formula & symmetry & theory & formation enthalpy [eV atom⁻¹] & measured \\
\hline
Pd$_3$Ta & Pmmn & PET-OMat-S (machine-learned potential) & -0.50 & Pd3Ta (I4/mmm): formation enthalpy = -144.4 kJ/mol (direct synthesis calorimetry at 1473 K) \\